First-principles data

* NbN [P-62m]: r2SCAN volume 11.5 Å³/atom; vs experiment: NbN (Fm-3m): volume = 10.47 Å³/atom (diffraction)
* cubic Ti3GaO [Pm-3m]: r2SCAN+rVV10 (remark: the magnetic order is undecided) net moment 0.55 μB/atom
* hexagonal ScZr3 [P63/mmc]: r2SCAN volume 23.6 Å³/atom
* tetragonal AgCd2InSe4 [I-42m]: DD-r2SCANH with spin-orbit coupling excess of the least direct gap over the band gap by DD-r2SCANH 0.00 eV
* tetragonal BaMgGe [P4/nmm]: r2SCAN volume 28.7 Å³/atom; vs experiment: volume = 28.42 Å³/atom (diffraction)
* hexagonal Sc2TaB6 [P6/mmm]: the Boltzmann equation for a metal (on r2SCAN's electron-phonon coupling, with PBEsol's spin-orbit correction) mean free path of electrons at 300 K in r2SCAN, with any correction for spin-orbit coupling 19.8 nm, phonon-limited resistivity at 300 K in r2SCAN, with any correction for spin-orbit coupling 7.98 μΩ cm, resistivity at 300 K of a square wire 8 nm wide in r2SCAN, with any correction for spin-orbit coupling 21.9 μΩ cm, Drude lifetime of the electrons at 300 K in r2SCAN, with any correction for spin-orbit coupling 24.1 fs, ratio of the highest to the lowest resistivity by direction 1.20, phonon-limited resistivity at 300 K along the best direction 7.54 μΩ cm
* La4Mg [I4/mmm]: r2SCAN density 5.38 g/cm³, energy above competing phases -14 meV/atom, cohesive energy 3.55 eV/atom, states at Fermi level 0.90 per eV per atom
* rhombohedral Ti2VMo2 [R-3m]: r2SCAN (remark: the magnetic order is undecided) largest atomic moment 0.31 μB, magnetisation 0.09 T, size of the spin polarisation at Fermi level 0.00 %, lead of parallel spins over the best other order -3 meV per magnetic atom
* VMoB2 [Amm2], (013) surface: r2SCAN surface energy 3.38 J/m2
* tetragonal Zr2Ag3 [P4/nmm]: r2SCAN bulk modulus 119 GPa
* TmGaO3 [Pnma]: r2SCAN bulk modulus 209 GPa
* tetragonal Mo5Ge3(100) surface [I4/mcm]: PBEsol surface energy 1.94 J/m2
* rhombohedral MnZrO3 [R-3]: r2SCAN+U energy of formation -3.05 eV/atom
* Ge5Te6 [C2/m]: r2SCAN shear modulus 17 GPa, Young's modulus 42 GPa
* tetragonal In2GeTe [I-42d]: r2SCAN net moment 0.00 μB/atom
* tetragonal Ag2HgSiTe4 [I-42m], carriers: holes, per-atom: 0.05: r2SCAN superconducting temperature with 0.05 holes per atom in r2SCAN 0.0 K, superconducting temperature by anisotropic theory with 0.05 holes per atom in r2SCAN 0.0 K, electron-phonon coupling λ with 0.05 holes per atom in r2SCAN 0.307, logarithmic mean energy of the phonons that couple with 0.05 holes per atom in r2SCAN 6.3 meV
* rhombohedral CdAlBiTe [R3m]: AMSET without the carriers' screening of phonons (r2SCAN's bands fitted to HSE06's, with spin-orbit coupling) Seebeck coefficient with 10¹⁹ electrons per cm³ at 900 K by AMSET -91 μV/K, rate at which polar phonons scatter electrons in the pure crystal at 900 K 22.9 per ps, share of polar phonons in the pure crystal's scattering of electrons at 900 K 88 %
* orthorhombic Ni5Ge [Cmme]: r2SCAN spin polarisation of the current, negative for the minority spin 0.00 %, lowest plasma frequency of any direction 1.98 eV, highest plasma frequency of any direction 2.97 eV, resistivity times mean free path 14.5 10⁻¹⁶ Ω m², resistivity times mean free path, along the best axis 11.2 10⁻¹⁶ Ω m², resistivity times mean free path, along the worst axis 24.3 10⁻¹⁶ Ω m²
* rhombohedral magnesium hafnate (MgHfO3) [R3c]: HSE06 net moment 0.00 μB/atom
* cubic boron monoarsenide [F-43m]: HSEsol theoretical least direct gap 4.11 eV, density 5.32 g/cm³, energy above competing phases -9 meV/atom; vs experiment: smallest direct gap = 4.12 eV (298 K, ellipsometry), density = 5.22 g/cm³ (zincblende, 300 K)
* tetragonal Al2BiP [I-42d], temperature: 300: r2SCAN lattice thermal conductivity along c at 300 K by the Boltzmann equation in r2SCAN 20.30 W/(m K)
* orthorhombic Cd2ZnSe3 [Imm2]: HSE06 theoretical band gap 1.67 eV; vs experiment: Cd2ZnSe3 (alloy, P63mc): band gap = 1.99 eV (295 K, photoluminescence)
* rhombohedral Ti5CN4 [R-3m]: phonons alone in r2SCAN, at 300 K mean free path of electrons at 300 K in r2SCAN 4.3 nm
* monoclinic BaMn2Si2O7 [C2/c]: r2SCAN+U free path beyond which half of the heat is carried at 300 K by the Boltzmann equation in r2SCAN+U 25.4 nm, share of the heat-carrying phonons' scattering that is by four-phonon collisions at 300 K by the Boltzmann equation in r2SCAN+U 17.4 %
* Ti4Co7Si6 [Im-3m]: r2SCAN energy of formation -0.66 eV/atom
* tetragonal SmZrSn [I4/mmm]: r2SCAN ratio of the second-greatest to the greatest of the three principal plasma energies 1, share of sunlight that a flat surface absorbs 51 %, transmittance of daylight through a film 200 nm thick 0.00 %, plasmonic quality −ε1/ε2 at 555 nm 0.00, reflectance at 555 nm 48 %, contrast of the reflectance between polarisations at 555 nm 9 points
* rhombohedral SnSbSe3 [R3m]: r2SCAN+rVV10 plasma frequency along a 3.09 eV, plasma frequency along b 3.09 eV, plasma frequency along c 2.97 eV, highest plasma frequency of any direction 3.09 eV
* α-Zn2V2O7 [C2/c]: HSE06 net moment 0.00 μB/atom
* NaCl-type scandium monobismuthide: PBEsol net moment 0.00 μB/atom
* kesterite-type copper zinc tin sulphide: Boltzmann equation in r2SCAN share of the lattice thermal conductivity that is tunnelling between modes at 300 K by the Boltzmann equation in r2SCAN 1.45 %, ratio of the best direction's lattice thermal conductivity to the worst's at 300 K by the Boltzmann equation in r2SCAN 1.03, lattice thermal conductivity in its worst direction at 300 K by the Boltzmann equation in r2SCAN 9.29 W/(m K), mean width of the phonons, as a share of their frequency, at 300 K by the Boltzmann equation in r2SCAN 2.09 %, mean lattice thermal conductivity in r2SCAN at 300 K 9.38 W/(m K); vs experiment: thermal conductivity = 4.72 W/(m K) (300 K)
* monoclinic K2Mg3S4 [P2/c]: r2SCAN energy of formation -1.58 eV/atom
* monoclinic Cu2CoSiO5 [C2/c], temperature: 300, grain: 50: Boltzmann equation in PET-OMat, on a structure that the potential relaxed and DFT didn't (remark: without scattering by spins) mean lattice thermal conductivity at 300 K by the Boltzmann equation in a learned potential 1.27 W/(m K), lattice thermal conductivity in its best direction at 300 K by the Boltzmann equation in a learned potential 1.90 W/(m K), lattice thermal conductivity in its worst direction at 300 K by the Boltzmann equation in a learned potential 0.86 W/(m K), ratio of the best direction's lattice thermal conductivity to the worst's at 300 K by the Boltzmann equation in a learned potential 2.20, mean lattice thermal conductivity with one isotope of each element at 300 K by the Boltzmann equation in a learned potential 1.27 W/(m K), lattice thermal conductivity along a at 300 K by the Boltzmann equation in a learned potential 1.10 W/(m K)